Q: What does DFT-PBEsol give for Mo3InTe3(0001) surface (P6_3/m) (9.1 Å film) (remark: doubtful: the gap is so narrow that the bands may be crossed or inverted)?
A: The theoretical smallest direct gap is 0.113 eV.

Task: estimate the HSE06@PBE result for HfSiO4 (F-43m).
Answer: theoretical smallest direct gap 6.398 eV

In the lab, bulk InGaO3 (β-Ga2O3 type, C2/m) shows a band gap of 3.3 eV (approximate).
Task: estimate the DFT-PBEsol result for the (100) surface of monoclinic InGaO3 (C2/m) (19.1 Å film).
Answer: theoretical smallest direct gap 1.782 eV

Q: What does DFT-PBE give for the (001) surface of α-MgH2 (P42/mnm) (12.0 Å film)?
A: The theoretical smallest direct gap is 4.059 eV.

Task: estimate the DFT-HSE06 result for the (11-20) surface of Hg3SeTe2 (P3m1) (6.8 Å film).
Answer: theoretical smallest direct gap 1.380 eV

Task: estimate the DFT-PBE result for chalcopyrite BeSiN2(110) surface (7.2 Å film).
Answer: theoretical smallest direct gap 2.526 eV

Experiment gives bulk CdTe (cubic, F-43m) a band gap of 1.45 eV.
Task: estimate the LAK result for CdTe(110) surface (11.7 Å film).
Answer: theoretical smallest direct gap 1.734 eV

Q: What does DFT-PBEsol give for SnF2 (P4_12_12)?
A: The theoretical smallest direct gap is 3.743 eV.

In the lab, bulk LiGaO2 (Pna21) shows a band gap of 5.6 eV (powder, optical band gap).
Task: estimate the DFT (LDA) result for β-LiGaO2(100) surface (13.5 Å film).
Answer: theoretical smallest direct gap 1.944 eV

As measured, bulk ZnO (P63mc) has a band gap of 3.2 eV (300 K).
Q: What does HSE06@PBE give for B1 ZnO(001) surface (4.3 Å film)?
A: The theoretical smallest direct gap is 3.788 eV.

Task: estimate the DFT (LDA) result for the (100) surface of Sc3Ga2N5 (C2/m) (10.4 Å film).
Answer: theoretical smallest direct gap 0.941 eV

Task: estimate the GLLB-SC result for Al2GaP2As (Imm2).
Answer: theoretical smallest direct gap 2.583 eV

In the lab, bulk AgCl (Fm-3m) shows a smallest direct gap of 5.15 eV.
Task: estimate the HSE06@PBE result for rock-salt AgCl(110) surface (9.6 Å film).
Answer: theoretical smallest direct gap 2.496 eV

In experiments on bulk SnSe (Pnma), the smallest direct gap is 1.3 eV (bulk).
Task: estimate the HSE06@PBE result for a 2D form of orthorhombic SnSe (Pnma) (3 layers).
Answer: theoretical smallest direct gap 1.403 eV

Q: What does DFT-HSE06 give for a 2D form of Sb2Te3 (R-3m) (2 layers)?
A: The theoretical smallest direct gap is 0.626 eV.

Q: What does PBEsol0 give for Ag3In2BiO6(010) surface (C2/m) (5.1 Å film)?
A: The theoretical smallest direct gap is 2.785 eV.